* NiAlCo (space group P3m1): SevenNet-0 (machine-learned potential) energy of formation -0.2 eV/atom
* CuAsF$_{4}$ (space group Cmmm): CHGNet 0.3.0 (machine-learned potential) volume 14 Å³/atom
* ReMoTe$_{4}$ (space group P-6m2), at 1.5 GPa: PBE+D3(BJ) net moment 0.0 μB/atom
* ordered In$_{0.5}$GaAl$_{0.5}$S$_{3}$ (space group R3): SevenNet-l3i5 (machine-learned potential) bulk modulus 82 GPa
* chalcopyrite cadmium silicon arsenide (space group I-42d), +4.5% biaxial strain in the (001) plane: DFT (PBE) strain normal to the (001) plane -5.740 %
* TiMoN$_{2}$ (space group P4/mmm): revPBE (remark: doubtful: it includes the strain energy of another functional's geometry) energy of formation -0.7 eV/atom
* ordered Ge$_{0.5}$Si$_{0.5}$O$_{2}$ (space group Cmmm): DFT (PBEsol) mean electron mass 0.34 m_e
* BiSbTe3 (space group P21/m): vdW-DF-cx calculated band gap 0.2 eV
* thortveitite-type scandium disilicate, +1% biaxial strain in the (001) plane: PET-MAD-S 1.6 (machine-learned potential) volume 12 Å³/atom; vs measured: unstrained Sc2Si2O7 (C2/m): volume = 11.47 Å³/atom (diffraction)
* W2SSe2Te (space group Cm): rev-vdW-DF2 mean electron mass 0.49 m_e
* CrK$_{3}$F$_{7}$ (space group P4/mbm), no spin: vdW-DF2 energy relative to the ferromagnetic start 1132 meV per Cr atom
* PtS2, sheet: GFN1-xTB (tight binding) mean in-plane Young's modulus of the sheet 50.74 N/m